BLYP+SOC run on ScV2B6 in No. 191 finished: density of states within about 0.4 eV of the Fermi energy = 0.324 states/eV per atom
DFT (PBEsol) run on ZrPdSi3 in No. 10 finished: E_form = -0.61 eV/atom
DFT (PBEsol) run on USbTe in No. 129 (remark: doubtful) finished: density of states within about 0.2 eV of the Fermi energy = 2.400 states/eV per atom
r²SCAN+D3(BJ)-ATM run on hexachlorobenzene in No. 14, -0.5% biaxial strain in the (100) plane finished: calculated band-gap energy = 3.58 eV
GLLB-SC run on InS in Pnnm, +3% shear strain between [010] and [001] finished: calculated band-gap energy = 2.46 eV [measured: unstrained InS (Pnnm): band gap = 1.9 eV (single crystal, 300 K, optical measurements)]
DFT (PBEsol) run on Cs2CaMn2Te4 in No. 12, +0.8% biaxial strain in the (010) plane finished: total magnetic moment per atom = 0.00 μB/atom
DFT (LDA) run on CrSeS in P3m1, on the lattice of VSeS finished: total magnetic moment per atom = 0.50 μB/atom
DFT (PBEsol) run on CrPt2Cu in No. 123 finished: E_form = -0.26 eV/atom